crystal & symmetry & case & lab value & functional & result \\
\hline
Zn2Cd4Se5Te & P3m1, No. 156 & pressurized to 0.5 GPa & - & r2SCAN meta-GGA & lowest optical phonon at the zone centre (negative if imaginary) 21.33 cm⁻¹ \\
Li2O & Pnma & -1% uniaxial strain along [010] & unstrained Li2O (Fm-3m): electronic permittivity 2.68 (infrared reflectivity), refractive index 1.64 (at 590 nm) & r2SCAN meta-GGA & lowest optical phonon at the zone centre (negative if imaginary) 160.9 cm⁻¹; mean electronic relative permittivity 2.867; long-wavelength refractive index (mean over directions) 1.693 \\
BaNiAs & P-6m2 & - & - & HSE06 hybrid DFT & lowest optical phonon at the zone centre (negative if imaginary) 96.40 cm⁻¹ \\
rhombohedral perovskite NbKO3 & - & ε_[1-100] = -0.75%, uniaxial & unstrained NbKO3 (Amm2): electronic permittivity 4.69, refractive index 2.33 (at 633 nm) & r2SCAN meta-GGA & lowest optical phonon at the zone centre (negative if imaginary) 81.73 cm⁻¹; mean electronic relative permittivity 4.890; long-wavelength refractive index (mean over directions) 2.211 \\
Zn2AgCuRb2Se4 & C2/m, No. 12 & ε_[100] = -2.4%, uniaxial & - & r2SCAN meta-GGA & lowest optical phonon at the zone centre (negative if imaginary) 23.80 cm⁻¹; mean electronic relative permittivity 5.057; long-wavelength refractive index (mean over directions) 2.249 \\
Nb7Ti & P4/mmm, No. 123 & - & - & HSE06 hybrid DFT & lowest optical phonon at the zone centre (negative if imaginary) 101.7 cm⁻¹ \\
FeNbHf & Imma, No. 74 & - & - & HSE06 hybrid DFT & lowest optical phonon at the zone centre (negative if imaginary) 61.86 cm⁻¹ \\
hafnon (HfSiO4) & - & - & thermal conductivity 13.3 W/(m K) (polycrystal, 97.6% dense, 303 K, laser flash and hot disk), thermal conductivity 11 W/(m K) (polycrystal, 295 K) & DFT (PBEsol) & lowest optical phonon at the zone centre (negative if imaginary) 135.5 cm⁻¹; mean lattice thermal conductivity at 300 K 19.26 W/(m K); lattice thermal conductivity across the c axis at 300 K 18.72 W/(m K); lattice thermal conductivity along the c axis at 300 K 20.33 W/(m K); mean lattice thermal conductivity at 300 K with a single isotope of each element 19.38 W/(m K) \\
Co3Fe2Ge & P-3m1, No. 164 & - & - & DFT (PBEsol) & lowest optical phonon at the zone centre (negative if imaginary) 157.4 cm⁻¹ \\
CdCu2SiSe4 & Pmn21, No. 31 & under uniaxial strain of +3% in the [010] direction, other dimensions fixed & - & SevenNet-l3i5 (machine-learned potential) & lowest optical phonon at the zone centre (negative if imaginary) 41.28 cm⁻¹ \\
ordered RhCo2Al0.5Ga2.5 & I4/mmm, No. 139 & - & - & DFT (PBEsol) & lowest optical phonon at the zone centre (negative if imaginary) 109.1 cm⁻¹ \\
WC-type TaN & - & under biaxial strain of +1.5% in the (10-10) plane, other dimensions fixed & - & DFT (PBEsol) & lowest optical phonon at the zone centre (negative if imaginary) 495.6 cm⁻¹ \\
ZnCs4Sb2 & R-3m, No. 166 & - & - & PET-MAD-S 1.6 (machine-learned potential) & lowest optical phonon at the zone centre (negative if imaginary) 27.03 cm⁻¹ \\
AlPtTa & F-43m, No. 216 & - & - & EAM (force field) & lowest optical phonon at the zone centre (negative if imaginary) 120.6 cm⁻¹ \\
Al3CoTa2 & R-3m, No. 166 & - & - & BEEF-vdW & lowest optical phonon at the zone centre (negative if imaginary) 110.1 cm⁻¹ \\
InCuSr2O3S & P4/nmm, No. 129 & - & - & r2SCAN meta-GGA & lowest optical phonon at the zone centre (negative if imaginary) -32.85 cm⁻¹ \\
Pt2Ir & P-3m1, No. 164 & - & - & BEEF-vdW & lowest optical phonon at the zone centre (negative if imaginary) 75.89 cm⁻¹ \\
D022 Ni3V & - & ε_[001] = -0.8%, uniaxial & - & r2SCAN meta-GGA & lowest optical phonon at the zone centre (negative if imaginary) 216.0 cm⁻¹ \\
MgPSe2Br & C2/m, No. 12 & - & - & r2SCAN meta-GGA & lowest optical phonon at the zone centre (negative if imaginary) 41.47 cm⁻¹; mean lattice thermal conductivity at 300 K 1.547 W/(m K); mean lattice thermal conductivity at 300 K with a single isotope of each element 1.558 W/(m K) \\
ordered In0.2Al0.8Sb & I-4, No. 82 & - & - & PET-OMAD-S (machine-learned potential) & lowest optical phonon at the zone centre (negative if imaginary) 61.97 cm⁻¹; mean lattice thermal conductivity at 300 K 15.33 W/(m K); lattice thermal conductivity across the c axis at 300 K 15.76 W/(m K); lattice thermal conductivity along the c axis at 300 K 14.47 W/(m K); mean lattice thermal conductivity at 300 K with a single isotope of each element 15.46 W/(m K) \\
Al2GaB2P5 & Imm2, No. 44 & - & - & r2SCAN meta-GGA & lowest optical phonon at the zone centre (negative if imaginary) 98.64 cm⁻¹; mean lattice thermal conductivity at 300 K 36.94 W/(m K); mean lattice thermal conductivity at 300 K with a single isotope of each element 38.10 W/(m K) \\
BaPtZn2Si & I4mm & - & - & r2SCAN meta-GGA & lowest optical phonon at the zone centre (negative if imaginary) 82.73 cm⁻¹ \\
infinite-layer CuSrO2 & - & +2.25% [110]/[001] shear strain & - & PET-OMAD-S (machine-learned potential) & lowest optical phonon at the zone centre (negative if imaginary) 144.2 cm⁻¹ \\
GaNiMn & I4mm, No. 107 & - & - & DFT (PBEsol) & lowest optical phonon at the zone centre (negative if imaginary) 190.6 cm⁻¹ \\